DFT results

| Compound | Symmetry | System | Method | Remark | Result | experiment |
|---|---|---|---|---|---|---|
| GeSe | Pnma | - | PBEsol | - | volumetric mass density 5.809 g/cm³; avg. NN distance rNN 2.598 angstrom; length of lattice vector a 7.722 angstrom; lattice parameter b 3.850 angstrom; c lattice constant 5.831 angstrom; average Ge-site bond length (8 nearest neighbors) 2.979 angstrom | density 5.6 g/cm³ (orthorhombic, 298 K), a = 10.84 Å (orthorhombic layered alpha phase, powder, Pnma setting, X-ray diffraction reference card, on the paper's own axes) |
| ordered Hf0.75Zr0.25O2 | Cmmm | - | PBE | doubtful: it includes the strain energy of another functional's geometry | ΔEf -3.5 eV/atom | - |
| NbS2I2 | - | isolated sheet | PBEsol | - | ionisation energy 5.4 eV | - |
| Al | Fm-3m | started as I4/mmm | LDA | - | elastic constant C44 37.89 GPa; ΔE vs. FCC -5.47 meV/atom | C44 28 GPa (fcc, single crystal, 298 K) |
| MgCo2O4 | Pmmn | (100) plane strained biaxially by -3.6% | PBE | - | hole effective mass (harmonic mean over directions) 3.095 m0; strain energy per atom 28.45 meV/atom; mean in-plane stress (negative in compression) -13.53 GPa | - |
| Zr2AgCu3 | P3m1 | - | r2SCAN | - | volumetric mass density 8.034 g/cm³; avg. NN distance rNN 2.700 angstrom; length of lattice vector a 2.934 angstrom; c lattice constant 13.33 angstrom; average Zr-site bond length (12 nearest neighbors) 2.917 angstrom | - |
| PbSe | - | isolated sheet, biaxially strained in plane by +2% | PBEsol | - | hole effective mass (harmonic mean over directions) 0.135 m0; strain energy per atom 8.864 meV/atom; mean in-plane stress (σxx + σyy)/2 (negative in compression) 1.490 N/m | - |
| BaSc2HfO6 | P4/mmm | - | PBE | - | volumetric mass density 6.353 g/cm³; avg. NN distance rNN 2.150 angstrom; length of lattice vector a 4.000 angstrom; c lattice constant 8.197 angstrom; average Ba-site bond length (4 nearest neighbors) 2.828 angstrom | - |
| In2GaSb3 | Imm2 | - | LDA | - | ΔEf -0.1 eV/atom | - |
| In4Al2As3Sb3 | P3m1 | - | PBE | doubtful: it includes the strain energy of another functional's geometry | ΔEf -0.2 eV/atom | - |
| TiSiO4 | F-43m | - | r2SCAN | - | atomic volume 21 Å3/atom | - |
| Nb5Si3 | I4/mcm | - | optB88-vdW | - | average DOS within approximately ±0.4 eV of the Fermi level 0.426 states/eV per atom | - |
| NaScTi2O6 | I-42m | - | PBE | - | atomic volume 11 Å3/atom | - |
| Sr2YFe4O8 | Cmmm | - | PBE+U | - | length of lattice vector a 4.025 angstrom; lattice parameter b 27.04 angstrom; c lattice constant 3.825 angstrom | - |
| Cr4MnFeB4 | P4/m | - | LDA | - | net magnetization 0.2 μ_B/atom | - |
| Ba2ZrPbO6 | P4/mmm | - | PBEsol | - | ΔEf -2.6 eV/atom | - |
| ordered NaCl0.75Br0.25 | Pmmm | - | LDA | - | ΔEf -1.8 eV/atom | - |
| PbSi3CGe3 | R3m | at 6 GPa | PBE | - | average DOS within approximately ±0.2 eV of the Fermi level 0.252 states/eV per atom | - |
| CaSrPt2O6 | P-6m2 | - | PBEsol | without LO-TO splitting | highest phonon wavenumber at q = 0 (without LO–TO splitting) 639 1/cm | - |
| ordered AlP0.25Sb0.75 | Cmmm | - | PET-OMat-S (machine-learned potential) | doubtful: it relaxed to a cell whose proportions differ from the given one's by over 8% | ΔEf 0.2 eV/atom | - |
| ordered W0.5Mo0.5 | R-3m | - | PBE | - | average DOS within approximately ±0.2 eV of the Fermi level 0.767 states/eV per atom; mean Fermi velocity ⟨vF⟩ 6.706 10⁵ m/s | - |
| NbRu3O8 | Cmmm | uniaxial strain ∥ [100]: -4.5%, transverse dimensions constant | PBE | - | avg. NN distance rNN 1.935 angstrom; minimum first-shell coordination distance d_min of Ru 1.833 angstrom; longest Ru bond length in the first coordination shell 2.034 angstrom | - |
| FeCoSeTe | Pmm2 | -2.25% biaxial (001) strain at constant perpendicular cell length | RPBE | - | average DOS within approximately ±0.2 eV of the Fermi level 0.625 states/eV per atom; mean Fermi velocity ⟨vF⟩ 2.958 10⁵ m/s | - |
| cubic perovskite CsHgCl3 | - | - | PET-OMAD-S (machine-learned potential) | - | atomic volume 29 Å3/atom | volume 32.20 Å³/atom (diffraction) |